First-principles data

La2YLuO6 in P3m1 / DFT (PBE) / K_0 121 GPa
In3Al2GaP3As3 in Cm / DFT (PBEsol) / enthalpy of formation -0.28 eV/atom
In2AlP2Sb in Imm2, (1 0 0) surface, 10.5 Å film / r2SCAN meta-GGA / valence band maximum below the vacuum level 5.13 eV
HfVO4 in Cmmm / BLYP / mean density of states in a window of roughly ±0.4 eV centred on E_F 0.400 states/eV per atom / spin polarization P close to the Fermi level 99.05 % / maximum local spin moment 1.002 μB
rhombohedral BiI3 in R-3, 2D sheet, 2 layers / LAK / valence band maximum below the vacuum level 6.60 eV; vs observed: BiI3 (R-3): ionisation energy = 6 eV (film, ultraviolet photoelectron spectroscopy)
SrFe2As2 in I4/mmm, (1 0 1) surface, 3.8 Å film / DFT-LDA (remark: doubtful: it includes the strain energy of another functional's geometry) / surface energy per unit area 1.43 J m-2
SrCaBr3Cl in R3m / MACE-MPA-0 (machine-learned potential) (remark: doubtful: the cell and its end members may not have kept one structure) / mixing enthalpy with respect to R-3m SrCaCl4 and R-3m SrCaBr4 8.600 meV/atom
Mg3S2Se in P3m1 / DFT (PBEsol) / lattice constant a 4.059 Å / c-axis length 9.959 Å
NiIr3Ge2Si2 in Fmm2 / SevenNet-0 (machine-learned potential) / enthalpy of formation -0.44 eV/atom
Si3C in Imm2, v_{C}⁰ defect, 40-atom cell / GFN1-xTB (tight binding) / mean density of states in a window of roughly ±0.4 eV centred on E_F 0.140 states/eV per atom
PtPdSi in I-4m2, Au_{Pt} defect, under +3% of biaxial strain in the (001) plane, 1 in 8 / SevenNet-0 (machine-learned potential) / substitution energy 1.03 eV
ordered In0.5Al0.5As0.5Sb0.5 in P3m1, (11-20) surface, 10.8 Å film / DFT (PBEsol) / calculated band gap E_g 0.89 eV
Pb2TeS in R-3m, (11-20) surface, 8.9 Å film / WC (remark: doubtful: it includes the strain energy of another functional's geometry) / surface energy per unit area 0.33 J m-2
Mg3CdO4 in P-43m / DFT (PBEsol) / calculated band gap E_g 2.02 eV
ordered Hg0.2Zn0.8Se0.8Te0.2 in Imm2 / DFT (PBE) / harmonic mean of the directional hole effective masses 0.122 m0 / G_H 22.53 GPa / Young's modulus (Voigt–Reuss–Hill average) 58.83 GPa / VRH Poisson's ratio 0.306 / longitudinal sound speed in the polycrystalline material 3.738 km/s
LiNbO3-type MgSiO3 / DFT (PBEsol) / electron effective mass 0.43 m0
Mo2S3Se in P3m1 / DFT (PBEsol) / calculated largest energy gap near the Fermi level 0.673 eV / calculated E_gap (HOMO-LUMO) 0.673 eV; vs observed: Mo2S3Se (alloy, P63/mmc): optical gap = 1.79 eV (1 layer, photoluminescence)
ordered GaSb0.6P0.2As0.2 in P1 / DFT (PBE) / enthalpy of formation -0.23 eV/atom
15R-ZnS in R3m, (11-20) surface, 7.7 Å film / DFT (PBE) / surface energy per unit area 0.39 J m-2
Sn2AuAg4In5 in Cm / PW91 (remark: doubtful: it includes the strain energy of another functional's geometry) / mixing enthalpy with respect to Cm Au3Ag4In5 and Cm Sn3Ag4In5 19.20 meV/atom
ordered In0.5Ga0.5P0.5As0.5 in R3m, (11-20) surface, 6.2 Å film / DFT (PBE) / electron affinity 4.57 eV
ordered In0.5GaAl0.5O3 in R3 / DFT (PBE) / lattice constant a 5.123 Å / c-axis length 13.77 Å
monoclinic InSe, 2D sheet, 1 layer / rev-vdW-DF2 / valence band maximum below the vacuum level 5.61 eV
ordered PbSn2Se1.5Te1.5 in P2/m / DFT (PBEsol) / enthalpy of formation -0.39 eV/atom